According to WC, BaSr2FeO5 (Immm) (spins ferromagnetic) (remark: doubtful: the k-mesh, or the interpolation on it, may be too coarse) has a largest local spin magnetic moment μ_spin of 2.389 μ_B. According to HSE06 hybrid DFT, Mg₃MnO₄ (Pmmm, #47) has a largest local spin magnetic moment μ_spin of 4.348 μ_B. According to Hartree-Fock, RbKMnF₆ (F4̄3m, #216) (spin arrangement: tetrahedral) has a largest local spin magnetic moment μ_spin of 3.196 μ_B. According to DFT (PBEsol), Rb₂NiF₄ (I4/mmm, #139) (FM configuration) has a largest local spin magnetic moment μ_spin of 1.699 μ_B. According to HSE06 hybrid DFT, LuVBiO (Pmma, #51) has a largest local spin magnetic moment μ_spin of 2.556 μ_B. In experiments on unstrained Pb2CoTeO6 (monoclinic ordered double perovskite, P21/c), the ordered moment is 2.43 μB (for Co, 5 K, neutron powder diffraction). At the r2SCAN meta-GGA level, Pb₂CoTeO₆ (R3̄, #148) (+3.6% uniaxial deformation along [0001]) shows a largest local spin magnetic moment μ_spin of 2.700 μ_B, an energy difference ΔE with respect to the unstrained lattice of 8.184 meV/atom and an axial stress under uniaxial loading (tensile positive) of 5.677 GPa. According to DFT-LDA, CsNiRhCl6 (P-31m) (+4.5% shear strain between [11-20] and [1-100]) has a largest local spin magnetic moment μ_spin of 1.170 μ_B. At the DD-r²SCANH level, Rb3MnO4 (I-42m) (at 0.5 GPa) shows a largest local spin magnetic moment μ_spin of 1.972 μ_B. At the r2SCAN meta-GGA level, Cs₂FeBrF₆ (I4/mmm, #139) (+2.4% uniaxial deformation along [110]) shows a largest local spin magnetic moment μ_spin of 4.219 μ_B, an energy difference ΔE with respect to the unstrained lattice of 1.088 meV/atom and an axial stress under uniaxial loading (tensile positive) of 1.000 GPa. According to PBEsol+SOC, EuAu (Cmcm) has a largest local spin magnetic moment μ_spin of 6.520 μ_B and a magnitude of the largest atomic orbital magnetic moment of 0.408 μ_B. According to DFT-LDA, C₁₄H₂₄N₂NiO₁₅P₄ (C2/c, #15) (at 2 gigapascals) has a largest local spin magnetic moment μ_spin of 1.518 μ_B. According to r2SCAN meta-GGA, TiV₂MoO₆ (R3, #146) (remark: doubtful) has a largest local spin magnetic moment μ_spin of 1.743 μ_B. At the HLE17 level, Cd₂CrAl₃O₈ (R3̄m, #166) (under +3.38% shear between [112̄0] and [0001]) shows a largest local spin magnetic moment μ_spin of 3.070 μ_B. According to PBE+U, ZnCo₂Cr₂O₈ (P2₁, #4) has a largest local spin magnetic moment μ_spin of 2.660 μ_B. According to PBEsol+U+D3(BJ), Ag₂CuF₄ (Cmce, #64) has a largest local spin magnetic moment μ_spin of 0.724 μ_B. According to HSE06 hybrid DFT, InCrFCl₂ (P4/mmm, #123) (FM configuration) has a largest local spin magnetic moment μ_spin of 3.097 μ_B. At the DFT (PBEsol) level, Sm₃S₄ (I4̄3d, #220) (cell parameters taken from La₃S₄) shows a largest local spin magnetic moment μ_spin of 5.387 μ_B. At the rVV10 level, C10H6Br2CuI4N2 (P-1) shows a largest local spin magnetic moment μ_spin of 0.463 μ_B. At the HSEsol level, ScVTa2O8 (P2) (+3% biaxial strain in the (001) plane) shows a largest local spin magnetic moment μ_spin of 1.859 μ_B. According to TM, CrGaSe₃ (P2₁/m, #11) (FM ordering) has a largest local spin magnetic moment μ_spin of 2.986 μ_B. At the WC level, MnAs₂O₆ (P3̄1m, #162) (120° spin spiral) shows a largest local spin magnetic moment μ_spin of 4.505 μ_B and an energy relative to the ferromagnetically initialized state of -18.21 meV per Mn atom. According to TM, Sm₆TaO₁₂ (R3̄, #148) has a largest local spin magnetic moment μ_spin of 4.826 μ_B. According to r2SCAN meta-GGA, MgV₅O₁₂ (C2, #5) (-2% uniaxial deformation along [100]) has a largest local spin magnetic moment μ_spin of 1.723 μ_B, an energy difference ΔE with respect to the unstrained lattice of 1.581 meV/atom and an axial stress under uniaxial loading (tensile positive) of -1.913 GPa. At the HSE06 hybrid DFT level, RbCrVCl₆ (P3̄1c, #163) shows a largest local spin magnetic moment μ_spin of 3.003 μ_B.